formula; symmetry; system; method; remark; result; expt.
rock-salt zinc sulfide; -; -; GGA-PBEsol; -; V/N 15.8 Å^3/atom; ZnS (16-layer polytype, P63mc): volume 19.78 Å³/atom (diffraction)
C1 Hf1 Se4; #12; -; GGA-PBEsol; -; V/N 24.1 Å^3/atom; -
Bi1 Mn2 O6 Sc1; #146; biaxially strained by -1.6% in the (0001) plane; MACE-MPA-0 (machine-learned potential); -; "E_strain 5.319 meV atom⁻¹; mean biaxial stress (tension positive) -4.368 GPa"; -
Mg2 O3 Zn1; #164; -; GW (G0W0 from PBE); -; computed direct band gap 5.115 eV; -
ordered Ge0.25Si0.75; #10; biaxially strained by -2.4% in the (100) plane; SevenNet-0 (machine-learned potential); -; "E_strain 12.43 meV atom⁻¹; mean biaxial stress (tension positive) -3.993 GPa"; -
Pd4 Si1 V1; #59; -; MACE-MPA-0 (machine-learned potential); "not the ground state; without LO-TO splitting"; ω_max(Γ) 282 cm⁻¹; -
ordered TiGa0.5Al0.5; #123; -; GGA-PBEsol; -; density of electronic states g(E) within roughly 0.2 eV on either side of the Fermi level 0.793 states/eV per atom; -
PdCuAuSn; Pmm2; -1.2% biaxial strain in the (100) plane; MACE-MPA-0 (machine-learned potential); -; "E_strain 1.796 meV atom⁻¹; mean biaxial stress (tension positive) -1.480 GPa"; -
CdHgZnSe3; P3m1; -; r2SCAN+D3(BJ); doubtful: it includes the strain energy of another functional's geometry; heat of formation -0.58 eV/atom; -
Ge3 O8 Zr1; #13; P2/c ordering, 25% unlike pairs; MACE-MPA-0 (machine-learned potential); -; heat of formation -2.13 eV/atom; -
LiBeP; P4/nmm; +0.5% biaxial strain in the (001) plane; GGA-PBE; -; εs 15.6; -
S4 Se2 Sn2 Ti1; #156; -; PET-MAD-S 1.6+D3(BJ) (machine-learned potential); -; "G_Hill 23.44 GPa; aggregate Young's modulus Y (VRH) 58.74 GPa; second-order elastic constant C11 126.3 GPa; second-order elastic constant C12 37.54 GPa; second-order elastic constant C13 12.26 GPa; second-order elastic constant C33 41.33 GPa"; -
Au2 Mg1; #139; -; r²SCAN; without LO-TO splitting; ω_max(Γ) 221 cm⁻¹; -
MgGeN2; R3m; -; PET-OMAD-S (machine-learned potential); -; V/N 12.0 Å^3/atom; -
Cd1 O4 Sn3; #12; -; rev-vdW-DF2; -; heat of formation -1.25 eV/atom; -
Sc2GeSiO7; Cm; -; GGA-PBE; -; electron band mass 2.37 m0; -
In1 N4 Sc2 Y1; #160; (0001)-plane biaxial strain: +1.5%, cell clamped out of plane; GGA-PBE; doubtful; hole effective mass mh* harmonically averaged over directions 0.559 m0; -
Mg4 Mn1 Y1; #63; -; GGA-PBE; -; largest local magnetic moment (spin contribution) 3.500 Bohr magnetons; -
zinc-blende Si0.5Ge0.5; -; -; GFN1-xTB (tight binding); without LO-TO splitting; ω_max(Γ) 332 cm⁻¹; Si0.5Ge0.5 (diamond-type random alloy, Fd-3m): highest zone-centre phonon 490 cm⁻¹ (film, 300 K, Raman scattering)
O6 Si2 Zr1; #21; -; GGA-PBE; -; V/N 17.4 Å^3/atom; -
Ag2 K3 O2 Rb3; #99; -; r²SCAN; doubtful: it includes the strain energy of another functional's geometry; heat of formation -0.62 eV/atom; -
ordered W0.5Mo0.5Te2; -; 2D sheet, biaxial strain ε∥ = +0.8%; GGA-PBE; doubtful: the k-points may have missed a band edge, or a crossing of bands; E_vac − E_CBM 3.80 eV; -
Fe2 Mn1 Ni2 Pt3; #47; -; optB88-vdW; -; computed VBM–CBM gap 0.00 eV; -
Li2MnO2; P-3m1; -; SCAN; -; computed VBM–CBM gap 2.18 eV; -
As2 Ca1 Pd2; #139; -; RPBE; -; density of electronic states g(E) within roughly 0.2 eV on either side of the Fermi level 0.364 states/eV per atom; -
SrMgSe2; R-3m; +1.5% biaxial strain in the (0001) plane, other dimensions held; PBEsol+D3; -; "E_strain 4.452 meV atom⁻¹; mean biaxial stress (tension positive) 1.815 GPa"; -
Ti3VSi3Ge; Pm; -; GGA-PBEsol; -; "length of lattice vector a 4.290 Å; b-axis length 3.532 Å; unit-cell parameter c 7.482 Å; volumetric mass density 5.155 g/cm³; average nearest-neighbor distance 2.548 Å; angle between the a and c axes of the conventional cell 92.91 degrees"; -
3R-MoSSe; #160; -; HSE06@PBE; -; computed direct band gap 2.216 eV; -
TiSiO4; C2; +4.5% uniaxial strain along [001], other dimensions held; r²SCAN; -; "average nearest-neighbor distance 1.695 Å; d_min(Si–first shell) 1.613 Å; longest Si–X distance (X = first-shell neighbor) 1.627 Å"; -
SrInGe; Pnma; +3% uniaxial strain along [100]; r²SCAN; -; density of electronic states g(E) within roughly 0.4 eV on either side of the Fermi level 0.309 states/eV per atom; -
ScNbC2; R-3m; -; PET-OMat-S (machine-learned potential); -; V/N 11.9 Å^3/atom; -
ordered Zr0.25Ti1.75N; #38; -; r²SCAN; -; heat of formation -1.43 eV/atom; -